| Formula | Symmetry | System | Theory | Remark | Result | experimental value |
|---|---|---|---|---|---|---|
| RuCuAl4 | No. 97 | neutral Ru(Cu), 24 atoms/cell | r²SCAN | - | density of states within about 0.4 eV of the Fermi level 0.457 states/eV per atom | - |
| GaAl3O6 | R3 | Si substituting for Al (site 3 of 3), 1 in 12 | GGA-PBEsol | - | calculated widest gap near the Fermi level 4.312 eV; calculated gap between filled and empty levels 0.000 eV | GaAl3O6 (alloy, R-3c): band gap = 7.88 eV (film, XPS energy-loss onset) |
| Ta5Sb4 | I4/m | - | GGA-PBEsol | - | formation energy -0.21 eV/atom | - |
| SrZn2As2 | No. 164 | (11-20)-oriented surface, 6.4-Å-thick slab | GGA-PBE | - | ionization potential 3.88 eV | - |
| SiO2 | No. 141 | (100)-oriented surface, 3.5-Å-thick slab | BKS (force field) | - | surface energy 2.69 J/m2 | SiO2 (amorphous): mean surface energy = 0.27 J/m² (surface enthalpy) |
| TlBi | F-43m | - | GGA-PBEsol | - | volume 40.2 Å³/atom | - |
| NiCuSb2 | No. 164 | - | GGA-PBEsol | - | density of states within about 0.4 eV of the Fermi level 0.394 states/eV per atom | - |
| Cu2WS4 | - | two-dimensional crystal | HSE03 | - | ionization potential 6.29 eV | - |
| NiFe | No. 166 | - | GGA-PBEsol | - | density of states within about 0.2 eV of the Fermi level 0.895 states/eV per atom; mean Fermi velocity 3.508 10⁵ m/s; spin polarisation near the Fermi level -48.99 %; largest spin moment on one atom 2.441 μB | Fe0.5Ni0.5 (alloy, Fm-3m): ordered moment = 2.54 μB (single crystal, for Fe, 300 K, disordered, neutron scattering) |
| Nb4V2C3 | C2/m | (110) surface, 6.0 Å film | r²SCAN | - | work function 3.15 eV | - |
| D023 ZrAl3 | I4/mmm | W substituting for Zr, 12.5% W | GGA-PBEsol | - | density of states within about 0.4 eV of the Fermi level 0.305 states/eV per atom | - |
| AlInP2 | No. 115 | - | MS2 | doubtful: it includes the strain energy of another functional's geometry | energy of mixing from InP and AlP in the F-43m structure 14.44 meV/atom | - |
| InP3O9 | No. 9 | - | GGA-PBE | doubtful | hole mass (harmonic mean over directions) 3.448 m_e | - |
| SnTiS4 | No. 164 | vanadium at the titanium position, substitution level 1/4 | LDA | doubtful: it includes the strain energy of another functional's geometry | substitution energy 1.82 eV | - |
| Zn4TeS2Se | No. 6 | - | Stillinger-Weber (force field) | - | volume 22.9 Å³/atom | - |
| HfZr3O8 | Amm2 | N substituting for O (site 1 of 6), 12.5% N | GGA-PBE | - | lattice constant a 3.614 Å; lattice constant b 7.412 Å; lattice constant c 10.37 Å; mean distance from the doped site to its 2 nearest neighbours 2.110 Å; change in volume per atom 1.096 % | - |
| Bi3TeSe2 | No. 156 | neutral Va(Bi) (site 6 of 6), 36 atoms/cell | HSE | doubtful | net spin moment of the cell 0.481 μB; largest spin moment on one atom 0.060 μB | - |
| Sr2HfTiO6 | No. 87 | - | PBE+U | doubtful | hole mass (harmonic mean over directions) 1.825 m_e | - |
| InAlO3 | R32 | neutral Al vacancy, 40-atom cell | GGA-PBE | - | net spin moment of the cell 3.001 μB; largest spin moment on one atom 0.267 μB | - |
| InGa4As5 | No. 8 | Sb(As) (site 2 of 5), substitution level 1/15 | r²SCAN | doubtful: it includes the strain energy of another functional's geometry | substitution energy 0.83 eV | - |
| Al5P3As2 | No. 160 | Sn(As) (site 1 of 2), substitution level 1/6 | r²SCAN+rVV10 | doubtful: the moment doesn't fit the electron count, so bands are partly filled on this k-mesh | calculated widest gap near the Fermi level 0.390 eV; calculated gap between filled and empty levels 0.000 eV | - |
| MgZnI4 | No. 10 | - | PBE+D3(BJ) | - | lattice constant a 6.763 Å; lattice constant b 4.070 Å; lattice constant c 7.071 Å; density 5.097 g/cm³; mean distance to the nearest neighbour 2.864 Å; β of the conventional cell 90.10 ° | - |
| HfSn3S8 | No. 8 | neutral Va(S) (site 1 of 8), 24 atoms/cell | PBE+D3(BJ) | - | calculated gap between filled and empty levels 0.000 eV | - |
| Te | No. 221 | (001)-oriented surface, 9.6-Å-thick slab | GGA-PBE | - | surface energy 0.15 J/m2 | - |